Computed values

DFT (r2SCAN) predicts that Zr2S in #164 has a bulk modulus K of 127 GPa. r2SCAN+U predicts that Y2MgMnO6 in #14 has a bulk modulus K of 181 GPa. r2SCAN+rVV10 gives RbMnP in #129 a bulk modulus K of 29 GPa. r2SCAN+rVV10 gives Ba6PdP2 in #12 a bulk modulus K of 14 GPa. DFT (r2SCAN) gives Sc3ZrAl2 in #123 a bulk modulus K of 80 GPa. DFT (r2SCAN) gives Zn5Se4S in #160 a bulk modulus K of 68 GPa. r2SCAN+rVV10 gives Sr2LaInTe4 in P2/m a bulk modulus K of 36 GPa. DFT (r2SCAN) gives Ag2In4Ga in #12 a bulk modulus K of 55 GPa. DFT (r2SCAN) gives BaCu2Sb2 in P4/nmm a bulk modulus K of 63 GPa. DFT (r2SCAN) gives Ti2Pd3Au6 in #12 a bulk modulus K of 173 GPa. r2SCAN+rVV10 gives Y3SbS in #63 a bulk modulus K of 77 GPa. DFT (r2SCAN) predicts that Ba3Gd2O7 in #139 has a bulk modulus K of 95 GPa. DFT (r2SCAN) predicts that C36 ScFe2 in P63/mmc has a bulk modulus K of 115 GPa. r2SCAN+rVV10 predicts that Mn(C3H6O)2(SCN)2 in #2 has a bulk modulus K of 13 GPa. DFT (r2SCAN) gives Sc4Cu2GaAl in R-3m a bulk modulus K of 89 GPa. DFT (r2SCAN) predicts that MgZn2Se3 in Cc has a bulk modulus K of 59 GPa. DFT (r2SCAN) gives La2ScMg5 in #139 a bulk modulus K of 38 GPa. DFT (r2SCAN) gives Sr2SnS5 in P21212 a bulk modulus K of 47 GPa. r2SCAN+rVV10 gives C20H24N6NiO4 in #2 a bulk modulus K of 14 GPa. DFT (r2SCAN) predicts that inverse spinel Zn2SnO4 in #74 has a bulk modulus K of 163 GPa. When Zn2SnO4 (inverse cubic spinel, Fd-3m) is measured, the bulk modulus is 150 GPa (300 K, high-pressure synchrotron powder XRD). DFT (r2SCAN) predicts that Ca2TiPt4Ge3 in P-4m2 has a bulk modulus K of 129 GPa. r2SCAN+U predicts that MnO(SeO4) in C2/c has a bulk modulus K of 83 GPa. DFT (r2SCAN) predicts that V4Ir5Zn in P4/mmm has a bulk modulus K of 259 GPa. r2SCAN+rVV10 gives Sc2Te3 in R-3 a bulk modulus K of 42 GPa. r2SCAN+rVV10 gives C6H8CdClO3P in C2/c a bulk modulus K of 25 GPa. DFT (r2SCAN) gives Er2Fe2Si2C in #12 a bulk modulus K of 113 GPa. DFT (r2SCAN) gives La4Co in #141 a bulk modulus K of 30 GPa. DFT (r2SCAN) predicts that SrMgAu2Ga2 in P-3m1 has a bulk modulus K of 71 GPa. DFT (r2SCAN) predicts that Cu3Au3Ga in #176 has a bulk modulus K of 145 GPa. DFT (r2SCAN) predicts that Sc3ZnN in #65 has a bulk modulus K of 101 GPa. DFT (r2SCAN) predicts that Ba2CaGa in #123 has a bulk modulus K of 16 GPa. DFT (r2SCAN) predicts that Sm2(SeO3)3 in #2 has a bulk modulus K of 42 GPa.